Calculated properties

GeSiC2 in P-4m2; GFN1-xTB (tight binding); calculated direct gap E$_g$,dir: 3.143 eV
ordered Hg$_{0.6}$Zn$_{0.4}$Te in I$\bar{4}$m2, #119, +2.4% [001] uniaxial strain; HSE06; calculated direct gap E$_g$,dir: 0.590 eV; total energy per atom referenced to zero strain: 1.901 meV per atom; uniaxial tensile stress (negative in compression): 0.796 GPa
GeS$_2$ in P3$_1$21, #152, (0001) biaxial strain, ε = +1.5%; HSE06; calculated direct gap E$_g$,dir: 3.021 eV; total energy per atom referenced to zero strain: 1.897 meV per atom; average in-plane stress (tensile positive): 0.830 GPa
O$_4$ScV in I4$_1$/amd, #141, same cell size and shape as DyVO$_4$; HSE03; calculated direct gap E$_g$,dir: 3.798 eV; vs lab value: unstrained O4ScV (I41/amd): optical gap = 3.49 eV (77 K, lowest band of the luminescence excitation spectrum)
As$_2$CsMg$_4$P in P4/mmm, #123, (100) biaxial strain, ε = -2%; HSE06; calculated direct gap E$_g$,dir: 1.849 eV; total energy per atom referenced to zero strain: 4.826 meV per atom; average in-plane stress (tensile positive): -1.516 GPa
Sc5AlN6 in P2/m; r²SCAN; calculated direct gap E$_g$,dir: 0.541 eV
CGaNSi in P3m1, #156; HSE06; calculated direct gap E$_g$,dir: 4.130 eV
defect chalcopyrite Ga$_2$HgS$_4$ in I$\bar{4}$, #82; B1WC; calculated direct gap E$_g$,dir: 2.594 eV; vs lab value: smallest direct gap = 2.84 eV
RbTlPb2Cl6 in R3; HSE06; calculated direct gap E$_g$,dir: 3.712 eV
CsI$_6$Li$_4$Rb in C2/m, #12; HSE06; calculated direct gap E$_g$,dir: 4.624 eV; hole conductivity effective mass (directional harmonic mean): 0.747 m_0
LuAl2N3 in Imm2; HSE06; calculated direct gap E$_g$,dir: 3.291 eV; hole conductivity effective mass (directional harmonic mean): 1.456 m_0; Voigt–Reuss–Hill shear modulus: 72.00 GPa; VRH Young's modulus: 189.9 GPa; ν$_H$: 0.319; aggregate compressional wave velocity V$_P$: 6.648 km s⁻¹
ordered AlAs$_{0.5}$Sb$_{0.5}$ in P3m1, #156, (0001) biaxial strain, ε = +0.5%; HSE06; calculated direct gap E$_g$,dir: 0.928 eV